Computed values

* rock-salt InAs (Fm-3m), -0.8% biaxial strain in the (111) plane: PBEsol V/N 22.4 Å³ per atom [experimental value: unstrained InAs (F-43m): volume 27.79 Å³/atom (diffraction)]
* nickel bromide (P$\bar{3}$m1, no. 164), 1T-type starting structure, octahedral coordination: HSE03 magnetization M 0.67 Bohr magnetons per atom
* Sn2CdTe3 (P-3m1), on the lattice of Sn2GeTe3: PBEsol (remark: doubtful) DOS within ~0.2 eV of E$_{F}$ 0.117 states/eV per atom
* Sn4S7Se (R3m), +3.6% biaxial strain in the (0001) plane: PW91 calculated bandgap energy 0.74 eV
* CuScSiO$_{4}$ (I2$_{1}$2$_{1}$2$_{1}$, no. 24), 3 GPa: PET-OMat-S (machine-learned potential) V/N 11.6 Å³ per atom
* rock salt aluminum nitride: LDA (remark: doubtful: it includes the strain energy of another functional's geometry) relative energy vs. the sphalerite-type polymorph 72.99 meV per atom
* ZrHfN2 (P-6m2): MACE-MPA-0 (machine-learned potential) (remark: without LO-TO splitting) maximum zone-center phonon frequency (no LO-TO splitting) 605 cm-1
* α-gallium phosphate, uniaxially strained by -1% along [11$\bar{2}$0]: PBE V/N 13.5 Å³ per atom [experimental value: unstrained GaPO4 (P3121): volume 12.60 Å³/atom (173 K, diffraction)]
* NiAl$_{4}$ (R$\bar{3}$m, no. 166): SevenNet-0 (machine-learned potential) V/N 14.9 Å³ per atom
* CrCl3, sheet, +1.5% biaxial strain in its plane: PBEsol magnetization M 0.75 Bohr magnetons per atom
* Li2VInO4 (P2/m): PBEsol magnetization M 0.25 Bohr magnetons per atom
* Al3B3N4As2 (P3m1), at 3 GPa: LDA calculated bandgap energy 0.00 eV
* In2O3 (Pbcn): LDA V/N 12.0 Å³ per atom [experimental value: In2O3 (R-3c): volume 12.61 Å³/atom (diffraction)]
* Ni$_{2}$Ga$_{2}$N (P4/mmm, no. 123): PBEsol DOS within ~0.2 eV of E$_{F}$ 0.549 states/eV per atom
* B2 NiSi (Pm-3m): SCAN V/N 10.9 Å³ per atom [experimental value: NiSi (Pnma): volume 12.15 Å³/atom (diffraction)]
* B2 YRh, uniaxially strained by -0.75% along [001]: PET-OMAD-S (machine-learned potential) (remark: without LO-TO splitting) maximum zone-center phonon frequency (no LO-TO splitting) 148 cm-1